When Cu6Ir3Pt [P-6m2, no. 187] (pressure: 2 GPa) is calculated with LDA, the cell volume per atom is 12 A^3/atom.
Experimentally, NiAl (Pm-3m) has a volume of 11.96 Å³/atom (diffraction). We ran r2SCAN on β-NiAl and found that its cell volume per atom is 12 A^3/atom.
When In5PAs2Sb2 [R3m] (+2% biaxial strain in the (0001) plane) is calculated with LDA, the cell volume per atom is 30 A^3/atom.
When ordered Mg0.25Zn0.75O [Cm, no. 8] is calculated with LDA, the cell volume per atom is 11 A^3/atom.
When Zr2NbC3 [Immm] is calculated with PET-OMAD-S (machine-learned potential), the cell volume per atom is 12 A^3/atom.
Experiment gives CuCl2 (C2/m) a volume of 21.92 Å³/atom (diffraction). When CuCl2 [P4/mmm, no. 123] is calculated with GFN1-xTB (tight binding), the cell volume per atom is 24 A^3/atom.
When LuNiFeO4 [R3m, no. 160] (-3% (0001) biaxial strain) is calculated with PET-OMat-S (machine-learned potential), the cell volume per atom is 12 A^3/atom.
When NbW2MoS8 [P3m1] (-2% biaxial strain in the (0001) plane) is calculated with GFN1-xTB (tight binding), the cell volume per atom is 16 A^3/atom.